First-principles data

compound & symmetry & case & theory & remark & result & observed \\
\hline
Ba2HfSnSe6 & P4/mmm & at 2.5 GPa & PBEsol & - & mean atomic volume 27.4 Å³/atom & - \\
orthorhombic TiSi (titanium monosilicide) & Cmmm & - & PBEsol & - & d$_{max}$ from Ti to its first coordination shell 2.801 angstrom & - \\
HfWO4 & Cmmm & -1% biaxial strain in the (001) plane & r2SCAN & - & unit-cell edge length a 6.699 angstrom; unit-cell parameter b 6.858 angstrom; c 3.096 angstrom; mass density 9.955 g/cm³; average nearest-neighbor distance 2.021 angstrom; shortest W–neighbor distance in the first coordination shell 1.986 angstrom & - \\
cubic InF$_3$ (indium trifluoride) & Pm-3m & - & LDA & doubtful & hole conductivity effective mass (directional harmonic mean) 2.895 m_0 & - \\
triclinic ordered W$_{0.5}$Mo$_{0.5}$Te$_{0.5}$Se$_{1.5}$ & P1 & uniaxial strain ∥ [001]: +2%, transverse dimensions constant & r²SCAN+rVV10 & - & theoretical smallest valence-to-conduction band gap at the same k-point 1.157 eV & - \\
CdInGaS4 & P222 & - & PBEsol & - & Debye temperature from elastic wave velocities 249.0 K & - \\
trigonal CaCd$_2$As$_2$ & P-3m1 & - & PBE & - & compression modulus 50 GPa & - \\
orthorhombic ordered Mg$_{0.25}$Zn$_{0.75}$O & Amm2 & -1% uniaxial deformation along [010] & WC & - & energy relative to the unstrained structure 0.276 meV atom⁻¹; σ (uniaxial, tension positive) -0.827 GPa & - \\
tetragonal ScNi$_2$Si$_2$ & I4/mmm & with the lattice vectors of LaNi$_2$Si$_2$ & r2SCAN & - & DOS within ~0.2 eV of E$_F$ 0.612 states/eV per atom & - \\
orthorhombic TlAlPAs & Pmm2 & - & r2SCAN & - & mean atomic volume 24.9 Å³/atom & - \\
ordered W$_{0.5}$Mo$_{0.5}$O$_3$ & - & atomically thin sheet, uniaxial ΔL/L$_0$ = +1% along the in-plane direction orthogonal to a shortest lattice vector & PBE & - & electron effective mass 0.61 m_0 & - \\
rhombohedral MgBeSe$_2$ & R-3m & - & PET-MAD-S 1.6 (machine-learned potential) & - & mean atomic volume 17.7 Å³/atom & - \\
hexagonal HfTaCr$_4$ & P6$_3$/mmc & - & PBE & - & mean atomic volume 14.3 Å³/atom & - \\
orthorhombic ordered Mg$_{0.5}$Zn$_{0.5}$O & Pmn2$_1$ & - & mBJ & - & theoretical smallest valence-to-conduction band gap at the same k-point 3.454 eV & Mg0.5Zn0.5O (alloy, P63mc): band gap 4.5 eV (film) \\
monoclinic MgGeO$_3$ (magnesium metagermanate) & C2/m & - & MACE-MPA-0 (machine-learned potential) & without LO-TO splitting & highest Γ-point phonon frequency 789 cm-1 & MgGeO3 (R-3): highest zone-centre phonon 719 cm⁻¹ (powder, 293 K, Raman spectroscopy) \\
β-BiFeO3 & Pnma & - & PBE & - & unit-cell edge length a 5.734 angstrom; unit-cell parameter b 7.747 angstrom; c 5.436 angstrom; mass density 8.604 g/cm³; average nearest-neighbor distance 2.050 angstrom; d$_{min}$(Bi–any atom) 2.348 angstrom & BiFeO3 (rhombohedral R3c): density 8.33 g/cm³ (powder, X-ray density, XRD Rietveld) \\
wurtzite BAs & P63mc & - & PBE & - & theoretical band-gap energy 1.17 eV & BAs (F-43m): band gap 1.8 eV (approximate value) \\
tetragonal KScIrO$_4$ & I4mm & - & SevenNet-l3i5 (machine-learned potential) & - & enthalpy of formation -1.60 eV atom⁻¹ & - \\
tetragonal ordered Ga$_{0.5}$Al$_{0.5}$Sb & P-4m2 & - & PBE & - & softest optical mode frequency at q = 0 (negative if unstable) 59.82 cm-1 & - \\
tetragonal barium metatitanate & - & +1.6% isotropic strain within the (110) plane & GW (G₀W₀@LDA) & - & theoretical band-gap energy 3.35 eV & unstrained BaTiO3 (tetragonal, P4mm): band gap 3.2 eV \\
trigonal ordered WSe$_{0.5}$Te$_{1.5}$ & P-3m1 & under an applied pressure of 4 GPa & HSE06@PBE & doubtful: the step to a band edge, which was taken from another method's bands, may not hold here & theoretical band-gap energy 0.73 eV & - \\
tetragonal In$_2$AlAs$_3$ & I-4m2 & -2.4% isotropic strain within the (110) plane & PBE & - & energy relative to the unstrained structure 8.324 meV atom⁻¹; average of the two in-plane principal stresses (tension taken as positive) -2.074 GPa & - \\
trigonal ordered MoS$_{1.25}$Se$_{0.75}$ & P3m1 & - & GFN1-xTB (tight binding) & doubtful: it relaxed to a cell whose proportions differ from the given one's by over 8% & electron effective mass 0.81 m_0 & - \\
hexagonal ordered W$_{0.5}$Mo$_{0.5}$Te$_2$ & P-6m2 & - & PBE+D3(BJ) & - & mean atomic volume 24.2 Å³/atom & - \\
monoclinic ordered Li$_4$Sr$_{0.5}$Ca$_{0.5}$B$_2$O$_6$ & P2/m & - & PBE & - & mean atomic volume 10.6 Å³/atom & - \\
hcp aluminium & P6$_3$/mmc & - & PBE & - & softest optical mode frequency at q = 0 (negative if unstable) 145.4 cm-1 & - \\
monoclinic ordered Ga$_{0.25}$Al$_{0.75}$N & Pm & +1.2% shear, axes [100] and [010] & r2SCAN & - & average nearest-neighbor distance 1.893 angstrom; shortest Al–neighbor distance in the first coordination shell 1.877 angstrom; d$_{max}$ from Al to its first coordination shell 1.903 angstrom & - \\
tetragonal ordered Hf$_{0.5}$Zr$_{0.5}$C & P4/mmm & -4.5% uniaxial deformation along [100] & PET-OMAD-S (machine-learned potential) & - & energy relative to the unstrained structure 30.45 meV atom⁻¹; σ (uniaxial, tension positive) -18.53 GPa & - \\
tetragonal SnPbO$_2$ & P4mm & -4.5% biaxial strain in (001), no Poisson relaxation & PBE+D3(BJ) & - & energy relative to the unstrained structure 45.06 meV atom⁻¹; average of the two in-plane principal stresses (tension taken as positive) -9.228 GPa & - \\
orthorhombic ordered GaP$_{0.25}$As$_{0.5}$Sb$_{0.25}$ & Pmm2 & - & PBEsol & - & mean atomic volume 23.4 Å³/atom & - \\
rhombohedral CuAlSSe & R3m & - & r2SCAN & - & enthalpy of formation -0.79 eV atom⁻¹ & - \\
monoclinic Nb$_2$WTiO$_8$ & Pm & +1.6% isotropic strain within the (001) plane & MACE-MPA-0 (machine-learned potential) & - & mean atomic volume 12.1 Å³/atom & - \\